First-principles data

ordered PbSe₀.₅Te₀.₅ (space group Imma, No. 74) | HSE06 hybrid DFT | E_form: -0.52 eV atom⁻¹
TiV4Cr (space group F-43m) | DFT (PBEsol) | volume: 13.5 Å³ per atom
InGeSb (space group R3m, No. 160) | r2SCAN meta-GGA | calculated band gap Eg: 0.00 eV
Ba₃Zn₂Sn₄ (space group C2/m, No. 12), +1% biaxial strain in the (001) plane | HSE06 hybrid DFT | mean density of states in a window of roughly ±0.2 eV centred on EF: 0.179 states/eV per atom | ΔE vs. the undeformed cell: 1.698 meV atom⁻¹ | average in-plane stress (σxx + σyy)/2 (tensile > 0): 0.851 GPa
AlGa₃S₄Br₄ (space group Cm, No. 8), on the lattice of AlGa3S4I4 | GW (G0W0 from r²SCAN) | calculated min. direct gap: 4.753 eV
Ta₃AgAu₂Zn₆ (space group Cmmm, No. 65) | PET-OMat-S (machine-learned potential) | frequency of the lowest Γ-point optical mode (negative values denote imaginary frequencies): 38.13 cm-1
mercuric sulfide (HgS) (space group R3m, No. 160) | Stillinger-Weber (force field) | volume: 25.1 Å³ per atom; vs experimental value: HgS (F-43m): volume = 25.05 Å³/atom (diffraction)
ordered ZrW₀.₅Mo₀.₅ (space group P4mm, No. 99) | BEEF-vdW | calculated band gap Eg: 0.00 eV
Cr3Ge (space group Pm-3n) | DFT (PBEsol) | E_form: -0.17 eV atom⁻¹
YLuSc₂O₆ (space group P3̄m1, No. 164) | HSE06+BSE | refractive index at 589 nm including excitonic effects: 2.005
α-MnMoO4-type chromium orthovanadate, at 4.5 GPa | HSE06 hybrid DFT | calculated band gap Eg: 3.19 eV; vs experimental value: CrVO4 (Cmcm): optical gap = 2.62 eV (from a Tauc plot for direct transitions, at room temperature, by optical absorption, on a pressed polycrystalline pellet)
LiCu₄In (space group F4̄3m, No. 216) | RPA@r²SCAN | E_form: -0.10 eV atom⁻¹
BeZn4Se2Te3 (space group R3m) | SevenNet-0 (machine-learned potential) | bulk modulus B: 49 GPa
CdHg2S2Se (space group Cmc21), at 3 GPa | DFT (PBEsol) | volume: 25.2 Å³ per atom
Zr₂S₂SeTe (space group P2₁/m, No. 11) | PET-OMat-S (machine-learned potential) (remark: doubtful: it relaxed to a cell whose proportions differ from the given one's by over 8%) | E_form: -1.34 eV atom⁻¹
FeCo₃Ni₄ (space group Immm, No. 71), +1.6% biaxial strain in the (100) plane | MACE-MPA-0 (machine-learned potential) | volume: 11.2 Å³ per atom